Computed values

Al1 As1 In1 Sb1 (P222_1) / DFT (LDA) / volume 27.8 Å³ per atom
SrMgO2 (P4/nmm) / DFT-PBEsol / volume 13.6 Å³ per atom
Ag1 Al1 Hf1 Pd1 (F-43m), under 5 GPa pressure / HISS+SOC / volume 16.4 Å³ per atom
H1 I1 O1 Zr1 (R-3m) / HSE06+D3(BJ) / volume 15.0 Å³ per atom
C1 K1 N1 (Pmmn) / PET-MAD-S 1.6+D3(BJ) (machine-learned potential) / volume 22.3 Å³ per atom
Co3 Si1 (P6_3/mmc) / PET-MAD-S 1.6 (machine-learned potential) / volume 10.1 Å³ per atom
Ni2 Pd1 Pt1 V2 (Pmm2) / SevenNet-0 (machine-learned potential) / volume 12.9 Å³ per atom
Al2 Ca1 Cu2 Sc1 (P-3m1) / DFT (r2SCAN) / volume 19.2 Å³ per atom
Ge2Si3C2 (R3m), at 2 GPa / GFN1-xTB (tight binding) / volume 16.1 Å³ per atom
As1 Ga5 P1 Sb3 (R3m), uniaxially strained by +1.5% along [11-20] / hybrid DFT (HSE06) / volume 26.2 Å³ per atom
Al1 As3 Ga3 P1 (Pmm2) / hybrid DFT (HSE06) / volume 22.3 Å³ per atom
Hg2 S1 Se3 Te2 (Cm) / HSE06+D3 / volume 27.3 Å³ per atom
Cd1 Ga2 Se2 Te2 (C2) / DFT (r2SCAN) / volume 29.5 Å³ per atom
C1 Hf1 N1 Ti1 (Pmm2) / DFT (r2SCAN) / volume 11.4 Å³ per atom
C15 LaIr2 / SevenNet-0 (machine-learned potential) / volume 19.4 Å³ per atom; vs measured: volume = 18.92 Å³/atom (diffraction)
Tl (P63/mmc) / DFT (r2SCAN) / volume 30.2 Å³ per atom; vs measured: volume = 28.57 Å³/atom (297 K, diffraction)
C2 P1 Zr3 (P6_3/mmc) / N12 / volume 14.1 Å³ per atom
Al3 Ru2 Ti1 (P4/mmm) / OFR2 / volume 14.2 Å³ per atom
Cs2 F5 O1 Sb1 (I4mm) / DFT (r2SCAN) / volume 21.8 Å³ per atom
MgGeZn2O4 (Pmm2) / DFT-PBEsol / volume 13.4 Å³ per atom
Mg3 O5 Sr2 (Immm), uniaxially strained by -0.8% along [001] / SevenNet-l3i5+D3(BJ) (machine-learned potential) / volume 12.9 Å³ per atom
Au1 Ca2 Sr1 (P4mm) / DFT (LDA) / volume 31.9 Å³ per atom
Si2 Ta2 Ti1 Zr1 (I4mm) / PET-OMAD-S (machine-learned potential) / volume 17.1 Å³ per atom
Cu1 Ga1 Pt2 (Cmmm) / optB86b-vdW / volume 14.1 Å³ per atom